Simulation summary

| compound | symmetry | case | theory | remark | result | experiment |
|---|---|---|---|---|---|---|
| YSc$_{3}$O$_{6}$ | R3, No. 146 | neutral V$_{Sc}$ (site 1 of 3), 40-atom cell, μ$_{i}$ = μ$_{i}$(pure element) | GGA-PBE | - | defect formation energy 13.01 eV | - |
| Cu$_{3}$VSe$_{2}$S$_{2}$ | Cmm2, No. 35 | - | GGA-PBEsol | - | volume 19.9 Å³/atom | - |
| Zr$_{2}$TiSnS$_{5}$Se$_{3}$ | - | two-dimensional crystal | GGA-PBEsol | - | energy of mixing from Zr2Sn2S5Se3 and Zr2Ti2S5Se3 as such sheets 12.86 meV/atom | - |
| BaCuP | P63/mmc | neutral Cu vacancy, 24-atom cell, from the pure elements | RPBE | doubtful: it includes the strain energy of another functional's geometry | defect formation energy 0.61 eV | - |
| MoGeSi | I4mm, No. 107 | (100)-oriented surface, 6.6 Å thin film | optB88-vdW | - | work function 4.77 eV | - |
| HfNi$_{2}$Sb | P6$_{3}$/mmc, No. 194 | - | RPBE | - | density of states within about 0.2 eV of the Fermi level 0.681 states/eV per atom | - |
| MgCuSe2 | Pmn21 | (100) surface, 8.0 Å film | GGA-PBEsol | - | work function 5.83 eV | - |
| wurtzite CdSe | - | (10-10)-oriented surface, 15.2 Å thin film | WC | - | electron affinity 4.72 eV | CdSe (hexagonal, P63mc): electron affinity = 4.95 eV |
| WMoN$_{2}$ | P-6m2, No. 187 | (11-20)-oriented surface, 5.7 Å thin film | GGA-PBE | - | work function 4.42 eV | - |
| BaCaW$_{2}$O$_{8}$ | I-4, No. 82 | - | GGA-PBEsol | - | bulk modulus 69 GPa | - |
| HfTa2O6 | P-3m1 | (10-10) surface, 12.6 Å film | GGA-PBE | - | surface energy 0.42 J/m2 | - |
| HfZrS$_{4}$ | C2/m, No. 12 | two-dimensional crystal, 2 layers thick | PET-OMAD-S+D3(BJ) (machine-learned potential) | - | cleavage energy 0.71 J/m2 | - |
| CdSnO3 | C2/m | - | HSE06@PBE | - | theoretical band gap 2.27 eV | CdSnO3 (Pnma): optical gap = 3.0 eV (at an unstated temperature) |
| HfO$_{2}$ | Pca2$_{1}$, No. 29 | (100)-oriented surface, 7.8 Å thin film | GGA-PBEsol | - | ionization energy 7.24 eV | - |
| Nb$_{3}$CN$_{2}$ | C2/m, No. 12 | - | PET-OMat-S (machine-learned potential) | - | shear modulus (Hill average) 130.7 GPa; Young's modulus (Hill average) 339.6 GPa | - |
| Ba$_{2}$HF$_{3}$ | R3m, No. 160 | Se$_{F}$ (site 3 of 3), 1 in every 12 substituted | GGA-PBEsol | - | lattice constant a 4.412 Å; lattice constant c 22.38 Å; mean distance from the doped site to its 4 nearest neighbours 2.937 Å; change in volume per atom 6.768 % | - |
| PbSn$_{4}$Se$_{5}$ | I4/mmm, No. 139 | Cu$_{Sn}$ (site 2 of 2), with 12.5% copper | GGA-PBE | - | lattice constant a 4.263 Å; lattice constant c 30.45 Å; mean distance from the doped site to its 6 nearest neighbours 2.874 Å; change in volume per atom -2.018 % | - |
| CaGe | Cmcm, No. 63 | (001)-oriented surface, 15.7 Å thin film | LDA | - | mean distance to the nearest neighbour 2.776 Å; distance between the film's outermost nuclei 14.15 Å; shortest distance between two atoms 2.484 Å | - |
| Ti4C2TeSe3 | Amm2 | - | PET-MAD-S 1.6 (machine-learned potential) | doubtful: it includes the strain energy of another functional's geometry | energy of mixing from Ti2CTe2 and Ti2CSe2 in the I4/mmm structure -4.655 meV/atom | - |
| InAl2As2Sb | Imm2 | (100) surface, 6.3 Å film | HSE06@PBE | - | ionization energy 5.31 eV | - |
| CoNiB$_{2}$ | P2$_{1}$/m, No. 11 | (001)-oriented surface, 16.0 Å thin film | GGA-PBEsol | - | surface energy 2.59 J/m2 | - |
| Ga$_{2}$Al$_{3}$As$_{4}$Sb | R3m, No. 160 | (11-20)-oriented surface, 4.1 Å thin film | PBE+D4 | doubtful: it includes the strain energy of another functional's geometry | surface energy 0.71 J/m2 | - |
| TaVN$_{2}$ | P-6, No. 174 | - | r²SCAN | - | density of states within about 0.4 eV of the Fermi level 0.204 states/eV per atom | - |
| NiCu$_{3}$ | C2/m, No. 12 | (010)-oriented surface, 6.3 Å thin film | GGA-PBEsol | - | mean distance to the nearest neighbour 2.418 Å; distance between the film's outermost nuclei 4.909 Å; shortest distance between two atoms 2.340 Å | - |
| YAl$_{3}$O$_{6}$ | R3, No. 146 | Ge$_{Al}$ (site 1 of 3), with 16.7% germanium | GGA-PBEsol | doubtful | theoretical widest gap near the Fermi level 2.332 eV | - |
| scheelite-type NaReO$_{4}$ | - | (001)-oriented surface, 8.7 Å thin film | HSE06@PBE | - | theoretical band gap 5.23 eV | - |
| MgBe4SSe4 | Imm2 | Br substituting for S, 1 in 5 | r2SCAN+D3(BJ) | - | theoretical widest gap near the Fermi level 2.932 eV; theoretical gap between filled and empty levels 0.000 eV | - |
| SnGe2 | P3m1 | neutral Sn vacancy (site 2 of 2), 24-atom cell, Sn-rich | PET-OMAD-S (machine-learned potential) | - | defect formation energy 1.61 eV | - |
| MoSSe | P6$_{3}$mc, No. 186 | - | HSE06@PBE | - | theoretical smallest direct gap 2.092 eV | - |
| Al$_{4}$As$_{3}$P | P-43m, No. 215 | neutral As$_{i}$, supercell size: 64 atoms | HSE06@PBE | doubtful | theoretical widest gap near the Fermi level 0.821 eV | - |
| Si$_{5}$GeN$_{8}$ | R-3m, No. 166 | - | PBE+D3 | doubtful: it includes the strain energy of another functional's geometry | energy of mixing from Ge3N4 and Si3N4 in the Fd-3m structure 41.70 meV/atom | - |
| 1T-Sc$_{2}$CCl$_{2}$ | - | two-dimensional crystal, 2 layers thick | HSEsol | - | theoretical smallest direct gap 1.989 eV | - |